Calculated properties

[DFT-PBE] Zn2SeTe (space group #156): lowest q = 0 optical phonon frequency ν_opt (minus sign if imaginary) = 44.87 cm⁻¹
[SevenNet-l3i5 (machine-learned potential)] Cd3ZnF8 (space group Cmmm): lowest q = 0 optical phonon frequency ν_opt (minus sign if imaginary) = 45.38 cm⁻¹
[SevenNet-l3i5 (machine-learned potential)] SnHfSi4Ge6 (space group #21) (remark: without LO-TO splitting): top zone-centre optical mode = 368 cm⁻¹
[DFT-PBE] Nb3TaSe8 (space group #10): DOS within ~0.4 eV of E_F = 0.637 states/eV per atom
[CHGNet 0.3.0 (machine-learned potential)] SbVN2Cl2, atomically thin sheet, -1.6% biaxial strain in its plane: E(ε) − E(0) = 2.138 meV per atom, average in-plane stress (tensile positive) = -0.677 N/m
[DFT-r2SCAN] wurtzite magnesium selenide (space group #186): mass per unit volume = 3.274 g/cm³, average distance from each atom to its closest neighbor = 2.570 Å, unit cell dimension a = 4.216 Å, c-axis length = 6.806 Å, shortest Mg–X distance (X any atom) = 2.570 Å [lab value: a = 4.145, c = 6.723 Å (hexagonal); MgSe (rock salt, Fm-3m): density 4.21 g/cm³]
[DFT-PBEsol] Bi2Pd (space group #58): DOS within ~0.4 eV of E_F = 0.450 states/eV per atom
[PBE+U] Co9Mn3O16 (space group #115): atomic volume = 10 Å³/atom
[DFT-r2SCAN] Hg2SrAs2 (space group #164): atomic volume = 26 Å³/atom
[DFT-HSE06] ScTeI, atomically thin sheet (remark: doubtful): ionization potential (IP) = 6.2 eV
[vdW-DF2] Hg2SO4 (space group P2/c): atomic volume = 18 Å³/atom [lab value: volume 16.61 Å³/atom (diffraction)]
[DFT-PBEsol] Ru2SrBaO6 (space group #123), at 3 GPa: DOS within ~0.2 eV of E_F = 0.521 states/eV per atom, spin polarization near the Fermi level = 5.85 %, largest on-site spin moment = 1.121 μ_B
[DFT-PBEsol] InGa2Al3Sb6 (space group Pm): lowest q = 0 optical phonon frequency ν_opt (minus sign if imaginary) = 33.17 cm⁻¹
[PET-OMat-S (machine-learned potential)] AlVLa2O6 (space group #123): K_0 = 174 GPa
[rev-vdW-DF2] W2STe3 (space group #156): mass per unit volume = 9.285 g/cm³, average distance from each atom to its closest neighbor = 2.637 Å, unit cell dimension a = 3.438 Å, c-axis length = 13.67 Å, ⟨d_NN⟩ (W site, 6-fold coordination) = 2.661 Å
[DFT-PBE] iron monosilicide (FeSi) (space group #194), started as wurtzite: net magnetization = 0.0 μB per atom [lab value: FeSi (phase not stated): saturation moment per atom 0.1 μB (5 K, disordered alloy, per Fe atom, magnetisation measurements)]
[DFT-PBEsol] Cu2SiO4 (space group #227): net magnetization = 0.3 μB per atom
[revPBE] rocksalt titanium(II) oxide (remark: doubtful: it includes the strain energy of another functional's geometry): ΔE relative to C2/m = 259.5 meV per atom
[DFT-PBEsol] LiMgZnMn3O8 (space group R3m), -2.25% biaxial strain in the (0001) plane: unit cell dimension a = 5.588 Å, c-axis length = 14.73 Å, mass per unit volume = 4.870 g/cm³, average distance from each atom to its closest neighbor = 1.900 Å, minimum distance from Mg to its nearest neighbors = 2.022 Å, largest Mg–ligand distance in the first coordination shell = 2.031 Å
[revTPSS] tungsten triselenide (WSe3) (space group #129) (remark: doubtful): DOS within ~0.2 eV of E_F = 0.300 states/eV per atom
[PET-OMat-S (machine-learned potential)] CdZnTe2 (space group #156), -2.25% uniaxial strain along [11-20], other dimensions held: E(ε) − E(0) = 3.118 meV per atom, uniaxial stress (+ tensile, − compressive) = -1.377 GPa
[DFT-PBEsol] Al3LaC3 (space group #194), +2.4% biaxial strain in the (0001) plane, other dimensions held: DOS within ~0.4 eV of E_F = 0.155 states/eV per atom, ⟨σ_∥⟩ (tension positive) = 7.855 GPa
[DFT (LDA)] TaHf3S3Se5, atomically thin sheet, +1% biaxial strain in its plane: DOS within ~0.2 eV of E_F = 0.297 states/eV per atom, E(ε) − E(0) = 1.879 meV per atom, average in-plane stress (tensile positive) = 0.943 N/m
[MACE-MPA-0 (machine-learned potential)] Sr3Hf2TaO9 (space group P4/mmm): K_0 = 167 GPa